DFT results

## GaSc2AlN4 (P2/m, no. 10)
GGA-PBEsol results
volume: 10 Å³ per atom

## CuVTa (Cmmm, no. 65)
GGA-PBEsol results
volume: 14 Å³ per atom

## Zr2S3 (C2/m, no. 12)
SevenNet-l3i5 (machine-learned potential) results
volume: 21 Å³ per atom

## Al2TbSi2 (P-3m1, no. 164)
GGA-PBEsol results
volume: 20 Å³ per atom
observed: volume 20.00 Å³/atom (diffraction)

## CsCl-type ZnEr
MACE-MPA-0 (machine-learned potential) results
volume: 22 Å³ per atom

## TiO2-II
GGA-PBEsol results
volume: 10 Å³ per atom
observed: TiO2 (P42/mnm): volume 10.40 Å³/atom (diffraction)

## Sn2Al2Ba3 (Immm, no. 71)
GGA-PBEsol results
volume: 34 Å³ per atom
observed: volume 35.41 Å³/atom (diffraction)

## AlAgNiTi3 (I4/mmm, no. 139)
GGA-PBEsol results
volume: 15 Å³ per atom

## VTi2ZrN4 (R-3m, no. 166)
MACE-MPA-0 (machine-learned potential) results
volume: 10 Å³ per atom

## MgZrN2 (Pnma)
PET-OMat-S (machine-learned potential) results
volume: 13 Å³ per atom

## InSbS (C2/m, no. 12)
r²SCAN+D3(BJ) results
volume: 30 Å³ per atom

## AlMo (P4/nmm, no. 129)
HISS results
volume: 15 Å³ per atom

## WNi2Pt4Cu5 (Cm)
GGA-PBEsol results
volume: 13 Å³ per atom

## PdTi4Hf2Sb (Pm, no. 6)
HISS results
volume: 18 Å³ per atom

## ε-SnCu3 (Pmmn, no. 59)
r²SCAN+SOC results
volume: 14 Å³ per atom
observed: volume 14.05 Å³/atom (diffraction)

## TiSrO3 (R-3, no. 148)
MACE-MPA-0 (machine-learned potential) results
volume: 14 Å³ per atom
observed: TiSrO3 (Pm-3m): volume 11.85 Å³/atom (diffraction)

## In2ZnSeS3 (Cm, no. 8)
GGA-PBEsol results
volume: 24 Å³ per atom

## Co2B (I4/mcm, no. 140)
GGA-PBEsol results
volume: 8 Å³ per atom
observed: volume 8.85 Å³/atom (diffraction)

## Li4V4Os4SnPb3 (P-43m)
SOGGA results
volume: 15 Å³ per atom

## SnZnAgCuS4 (P2_1, no. 4)
PET-OMat-S (machine-learned potential) results
volume: 22 Å³ per atom

## MnV3 (Fm-3m, no. 225)
GGA-PBEsol results
volume: 12 Å³ per atom

## GaRhZrMg (F-43m, no. 216)
r²SCAN results
volume: 17 Å³ per atom

## Pt8W3Mo (Immm, no. 71)
GGA-PBEsol results
volume: 15 Å³ per atom

## Mo4Ti3HfN4 (I4mm, no. 107)
GGA-PBEsol results
volume: 12 Å³ per atom